1. wurtzite InP, +1% uniaxial strain along [1-100]: r2SCAN lattice constant a 4.196 Å, c 6.832 Å, crystal density 4.681 g/cm3, mean nearest-neighbour (NN) spacing 2.558 Å, shortest center-to-vertex distance in the P coordination polyhedron 2.558 Å, d_max from P to its first coordination shell 2.564 Å; vs experiment: InP (P63mc): a = 4.142, c = 6.801 Å (nanostructure, X-ray diffraction); unstrained InP (F-43m): density 4.8 g/cm³ (given as specific gravity)
2. LaTaO4 [Cmc21], -1.2% biaxial strain in the (010) plane: r2SCAN lattice constant a 3.905 Å, lattice parameter b 14.89 Å, c 5.581 Å, crystal density 7.856 g/cm3, mean nearest-neighbour (NN) spacing 2.019 Å, shortest center-to-vertex distance in the O coordination polyhedron 1.897 Å; vs experiment: LaTaO4 (Cmc21): a = 3.931, b = 14.793, c = 5.618 Å (diffraction, on the paper's own axes)
3. AlCrCu [P4/nmm, no. 129]: r2SCAN lattice constant a 2.944 Å, c 8.509 Å, crystal density 6.420 g/cm3, mean nearest-neighbour (NN) spacing 2.463 Å, average distance between Cr and its 14 nearest neighbours 2.671 Å
4. Ag2As2BaCa [P-3m1, no. 164], -2% biaxial strain in the (11-20) plane: r2SCAN lattice constant a 4.495 Å, c 8.156 Å, crystal density 6.221 g/cm3, mean nearest-neighbour (NN) spacing 2.810 Å, shortest center-to-vertex distance in the Ag coordination polyhedron 2.601 Å, d_max from Ag to its first coordination shell 2.632 Å
5. Al2GaInP4 [Cm, no. 8], -3% biaxial strain in the (001) plane: r2SCAN lattice constant a 12.70 Å, lattice parameter b 3.821 Å, c 6.969 Å, crystal density 3.600 g/cm3, mean nearest-neighbour (NN) spacing 2.351 Å, shortest center-to-vertex distance in the In coordination polyhedron 2.485 Å
6. Cl2Pb [P21/m, no. 11], +1% biaxial strain in the (100) plane: HSE06 lattice constant a 5.529 Å, lattice parameter b 4.608 Å, c 7.647 Å, crystal density 5.018 g/cm3, mean nearest-neighbour (NN) spacing 2.891 Å, shortest center-to-vertex distance in the Pb coordination polyhedron 2.886 Å; vs experiment: unstrained Cl2Pb (cotunnite, Pnma): density 5.85 g/cm³
7. As4Ga6PSb [P3m1, no. 156]: r2SCAN lattice constant a 4.023 Å, c 19.94 Å, crystal density 5.173 g/cm3, mean nearest-neighbour (NN) spacing 2.452 Å
8. Hg2Mg2Se3Te [R3m, no. 160], -1% biaxial strain in the (11-20) plane: r2SCAN lattice constant a 4.366 Å, c 42.12 Å, crystal density 5.778 g/cm3, mean nearest-neighbour (NN) spacing 2.616 Å, shortest center-to-vertex distance in the Se coordination polyhedron 2.560 Å, d_max from Se to its first coordination shell 2.684 Å
9. Co2GeTi [I4/mmm, no. 139]: r2SCAN lattice constant a 4.105 Å, c 5.801 Å, crystal density 8.099 g/cm3, mean nearest-neighbour (NN) spacing 2.513 Å, average distance between Ti and its 8 nearest neighbours 2.513 Å
10. AlVO4 [F-43m]: HSE06 lattice constant a 7.930 Å, crystal density 1.890 g/cm3, mean nearest-neighbour (NN) spacing 1.698 Å, shortest center-to-vertex distance in the O coordination polyhedron 1.688 Å, d_max from O to its first coordination shell 1.745 Å
11. LiNb3O8 [C2/c, no. 15]: HSE06 lattice constant a 9.459 Å, lattice parameter b 11.60 Å, c 5.014 Å, crystal density 4.996 g/cm3, mean nearest-neighbour (NN) spacing 1.888 Å, interaxial angle β in the conventional cell 91.16 deg
12. HfPtSSe3 [P3m1], at 1.5 GPa: r²SCAN+rVV10 lattice constant a 3.678 Å, c 11.28 Å, crystal density 8.078 g/cm3, mean nearest-neighbour (NN) spacing 2.539 Å, avg. NN distance at the Pt site (6 neighbors) 2.499 Å
13. Cd3Mg2SSe4 [R3m, no. 160], -0.75% biaxial strain in the (0001) plane: r2SCAN lattice constant a 4.212 Å, c 52.39 Å, crystal density 4.540 g/cm3, mean nearest-neighbour (NN) spacing 2.575 Å, shortest center-to-vertex distance in the Mg coordination polyhedron 2.523 Å, d_max from Mg to its first coordination shell 2.573 Å
14. InNi4Y [F-43m, no. 216]: PBEsol lattice constant a 6.949 Å, crystal density 8.681 g/cm3, mean nearest-neighbour (NN) spacing 2.585 Å; vs experiment: a = 7.034 Å (MgCu4Sn type)
15. BiSe2Ti [P-6m2, no. 187]: r2SCAN lattice constant a 3.557 Å, c 9.002 Å, crystal density 6.983 g/cm3, mean nearest-neighbour (NN) spacing 2.669 Å
16. H2KO3PS [Cm, no. 8]: HSE06 lattice constant a 6.601 Å, lattice parameter b 6.313 Å, c 6.018 Å, crystal density 2.137 g/cm3, mean nearest-neighbour (NN) spacing 1.494 Å, interaxial angle β in the conventional cell 109.5 deg; vs experiment: a = 6.549, b = 6.317, c = 5.894 Å (293 K, X-ray diffraction, on the paper's own axes)
17. In2GaAlP4 [P3m1], at 6 GPa: HSE06 lattice constant a 3.915 Å, c 12.97 Å, crystal density 4.343 g/cm3, mean nearest-neighbour (NN) spacing 2.380 Å, shortest center-to-vertex distance in the Ga coordination polyhedron 2.336 Å, d_max from Ga to its first coordination shell 2.374 Å
18. InN2Sc [P-4m2, no. 115], +0.75% uniaxial strain along [001]: r2SCAN lattice constant a 3.505 Å, c 4.917 Å, crystal density 5.163 g/cm3, mean nearest-neighbour (NN) spacing 2.124 Å, shortest center-to-vertex distance in the N coordination polyhedron 2.107 Å, d_max from N to its first coordination shell 2.175 Å
19. Al2GaInN4 [R-3m, no. 166], -3% uniaxial strain along [0001]: r2SCAN lattice constant a 3.013 Å, c 28.77 Å, crystal density 6.486 g/cm3, mean nearest-neighbour (NN) spacing 2.082 Å, shortest center-to-vertex distance in the N coordination polyhedron 2.045 Å, d_max from N to its first coordination shell 2.244 Å
20. BaOsO3 [Pm-3m], at 12 GPa: r2SCAN lattice constant a 3.944 Å, crystal density 10.17 g/cm3, mean nearest-neighbour (NN) spacing 2.135 Å, shortest center-to-vertex distance in the O coordination polyhedron 1.972 Å, d_max from O to its first coordination shell 1.972 Å, volume change -5.145 %; vs experiment: BaOsO3 (Pm-3m) at ambient pressure: a = 4.026 Å (polycrystal)
21. Al3Fe4Si [P4/mmm, no. 123]: PBEsol lattice constant a 2.805 Å, c 11.32 Å, crystal density 6.196 g/cm3, mean nearest-neighbour (NN) spacing 2.420 Å
22. AgLaYZn [P4mm, no. 99]: r2SCAN lattice constant a 3.666 Å, c 7.450 Å, crystal density 6.652 g/cm3, mean nearest-neighbour (NN) spacing 3.122 Å
23. MgAgAs-type LuNiSb: PBEsol lattice constant a 6.184 Å, crystal density 9.983 g/cm3, mean nearest-neighbour (NN) spacing 2.678 Å; vs experiment: a = 6.226 Å (295 K, powder X-ray diffraction)
24. Cd4S2Se3Zn [R3m, no. 160], -2% biaxial strain in the (0001) plane: HSE06 lattice constant a 4.113 Å, c 52.73 Å, crystal density 5.262 g/cm3, mean nearest-neighbour (NN) spacing 2.533 Å, shortest center-to-vertex distance in the Cd coordination polyhedron 2.528 Å, d_max from Cd to its first coordination shell 2.642 Å
25. cubic RuSe2: r2SCAN lattice constant a 5.971 Å, crystal density 8.081 g/cm3, mean nearest-neighbour (NN) spacing 2.480 Å, average distance between Ru and its 6 nearest neighbours 2.486 Å; vs experiment: a = 5.93 Å (C2 (pyrite type), diffraction), density 8.25 g/cm³ (pyrite)
26. Cu2Ta3 [I4/mmm, no. 139]: r2SCAN lattice constant a 3.259 Å, c 14.65 Å, crystal density 14.29 g/cm3, mean nearest-neighbour (NN) spacing 2.677 Å
27. D019 Fe3Sn [P63/mmc, no. 194], -2.4% biaxial strain in the (0001) plane: r2SCAN lattice constant a 5.351 Å, c 4.411 Å, crystal density 8.692 g/cm3, mean nearest-neighbour (NN) spacing 2.512 Å, shortest center-to-vertex distance in the Sn coordination polyhedron 2.678 Å, d_max from Sn to its first coordination shell 2.767 Å; vs experiment: unstrained Fe3Sn (P63/mmc): a = 5.464, c = 4.353 Å (powder, X-ray diffraction)
28. AsCuFSr [P4/nmm, no. 129]: r2SCAN lattice constant a 4.101 Å, c 8.625 Å, crystal density 5.612 g/cm3, mean nearest-neighbour (NN) spacing 2.456 Å
29. HgW8 [I4/mmm, no. 139], +1.2% uniaxial strain along [001]: r2SCAN lattice constant a 9.591 Å, c 3.218 Å, crystal density 18.75 g/cm3, mean nearest-neighbour (NN) spacing 2.710 Å, shortest center-to-vertex distance in the W coordination polyhedron 2.621 Å, d_max from W to its first coordination shell 3.332 Å
30. Br4MgV [P2/m, no. 10]: r²SCAN+D3(BJ) lattice constant a 6.216 Å, lattice parameter b 3.812 Å, c 6.572 Å, crystal density 4.211 g/cm3, mean nearest-neighbour (NN) spacing 2.642 Å, average distance between Br and its 3 nearest neighbours 2.651 Å
31. GeLiNO [R3m, no. 160]: r2SCAN lattice constant a 3.068 Å, c 15.72 Å, crystal density 4.260 g/cm3, mean nearest-neighbour (NN) spacing 1.816 Å
32. Mo2SSe7Ti2 [P3m1, no. 156]: r²SCAN+rVV10 lattice constant a 3.371 Å, c 25.70 Å, crystal density 5.731 g/cm3, mean nearest-neighbour (NN) spacing 2.524 Å